LDA predicts that hexagonal GaN$_{2}$SiTi$_{4}$ [P$\bar{6}$m2] has a density of states within about 0.2 eV of the Fermi level of 0.483 states/eV per atom.
PET-OMat-S (machine-learned potential) gives tetragonal AsCd$_{4}$P$_{2}$Rb [P4/mmm] (remark: without LO-TO splitting) a highest zone-center phonon frequency of 235 cm⁻¹.
MACE-MPA-0 (machine-learned potential) gives orthorhombic Al$_{6}$FeMn$_{3}$Ni$_{2}$ [Cmmm] a volume of 13 Å³ per atom.
PET-OMAD-S (machine-learned potential) predicts that RbKZn2Sb2 [P-3m1] has a formation energy of -0.4 eV per atom.
HSE06 predicts that tetragonal CdMg$_{3}$O$_{4}$ [P$\bar{4}$m2] has a bulk modulus of 120 GPa.
PBEsol gives hexagonal AlC$_{4}$SiTi$_{6}$ [P$\bar{6}$m2] a resistivity from phonons at 300 K (in the basal plane) of 17.84 μΩ cm, a resistivity from phonons at 300 K (along c) of 64.59 μΩ cm, an electron-phonon coupling constant λ of 0.253 and an electrons' mean free path at 300 K of 9.671 nm.
r2SCANh predicts that AuPO4 [I-4] (on the lattice of AuAsO4) has a computed smallest direct gap of 2.825 eV.
PBEsol gives orthorhombic PdScSi [Pnma] a density of 6.161 g/cm³, a mean distance to the nearest neighbour of 2.569 Å, a lattice constant a of 6.512 Å, a lattice constant b of 3.974 Å, a lattice constant c of 7.477 Å and a mean distance from the Sc site to its 15 nearest neighbours of 3.043 Å. Experimentally, PdScSi (Pnma) has a = 6.558, b = 4.07, c = 7.416 Å (orthorhombic TiNiSi type, 300 K, powder X-ray diffraction, on the paper's own axes).
LDA+U predicts that trigonal Ce$_{2}$O$_{2}$Te [P$\bar{3}$m1] has a net magnetic moment of 0.4 μB per atom.
HSE06+D3(BJ) predicts that SiGe3S4Se4 [Imm2] has a volume of 24 Å³ per atom.
HSE06 gives tetragonal BeCu$_{2}$SiTe$_{4}$ [I$\bar{4}$] a computed band gap of 1.4 eV.
DSH gives rhombohedral AlAsInP [R3m] (ε$_{biax}$ = -1% in the (0001) plane) a computed band gap of 2.1 eV.
r2SCAN+rVV10 gives orthorhombic SeSnTeZn [Pmn2$_{1}$] a lowest optical phonon at the zone centre (negative if imaginary) of 16.08 cm⁻¹.
r2SCAN predicts that rhombohedral Ga$_{3}$MnRu$_{4}$ [R$\bar{3}$m] (remark: not the ground state) has a lowest optical phonon at the zone centre (negative if imaginary) of 117.1 cm⁻¹.
HSE06 predicts that monoclinic Co$_{3}$FeMn$_{2}$Si$_{6}$ [C2/m] has a computed band gap of 0.0 eV.
PBEsol gives GeTi3O8 [P2/m] a shear modulus (Hill average) of 116.0 GPa, a Young's modulus (Hill average) of 297.3 GPa, a Poisson's ratio (Hill average) of 0.281, a longitudinal speed of sound in a polycrystal of 9.008 km/s and a transverse speed of sound in a polycrystal of 4.969 km/s.